DFT results

HSE12 predicts that rock-salt PbSe (+2.4% biaxial strain in the (110) plane) has an atomic volume of 30.2 Å^3/atom. Experimentally, unstrained PbSe (Fm-3m) has a volume of 28.67 Å³/atom (298 K, diffraction).
SevenNet-l3i5 (machine-learned potential) predicts that Ta3Nb2Rh (P4/mmm) has an atomic volume of 17.6 Å^3/atom.